First-principles data

Formula & Space group & Theory & Volume per atom [Å³ per atom] & expt. \\
\hline
cubic NbTi3Sr4O12 & Im-3m, #229 & r²SCAN+U & 12.3 & - \\
tetragonal GaRu5Zr2Si2 & P4/mbm, #127 & r2SCAN meta-GGA & 15.0 & - \\
triclinic C10H14MnO9 & P-1, #2 & r²SCAN+rVV10 & 8.6 & - \\
orthorhombic KCsAs2 & Amm2, #38 & r²SCAN+rVV10 & 34.8 & - \\
trigonal WGaInO6 & P-31c, #163 & r2SCAN meta-GGA & 11.4 & - \\
tetragonal AlHf2ScC & P4/mmm, #123 & r2SCAN meta-GGA & 17.7 & - \\
tetragonal Co2ZrHf & P4/mmm, #123 & r2SCAN meta-GGA & 16.2 & - \\
Cs2Np2SeS3 & P3m1 & r²SCAN+rVV10 & 31.2 & - \\
orthorhombic CuRh6Cr5 & Immm, #71 & r2SCAN meta-GGA & 13.4 & - \\
tetragonal AuPt4Pd4 & I4/mmm, #139 & r2SCAN meta-GGA & 15.4 & - \\
orthorhombic MnNbZr & Imma, #74 & r2SCAN meta-GGA & 18.3 & - \\
tetragonal Al3AgLa12 & P4/mmm, #123 & r2SCAN meta-GGA & 31.0 & - \\
Cs2VSe2S & C2/m & r²SCAN+rVV10 & 35.4 & - \\
rhombohedral W3NpRb2O12 & R-3m, #166 & r²SCAN+U & 16.3 & - \\
tetragonal CdCaRb2As2 & P-4m2, #115 & r²SCAN+rVV10 & 30.9 & - \\
Mg3NiPd2 & P-3m1 & r2SCAN meta-GGA & 15.1 & - \\
tetragonal Zn7CuBa2 & P-4m2, #115 & r2SCAN meta-GGA & 21.6 & - \\
orthorhombic Pt3Sc2Si2 & Pbam, #55 & r2SCAN meta-GGA & 16.0 & volume 15.87 Å³/atom (298 K, diffraction) \\
tetragonal Ir6RuCo & P4/mmm, #123 & r2SCAN meta-GGA & 13.8 & - \\
NaGeH & P21/m & r2SCAN meta-GGA & 17.5 & - \\
monoclinic NpUO5 & C2/c, #15 & r2SCAN meta-GGA & 16.1 & - \\
triclinic PdCsHCl6 & P-1, #2 & r²SCAN+rVV10 & 24.7 & - \\
AuZnSb2 & Cm & r2SCAN meta-GGA & 23.4 & - \\
tetragonal CuPt2Pd & P4/mmm, #123 & r2SCAN meta-GGA & 14.3 & - \\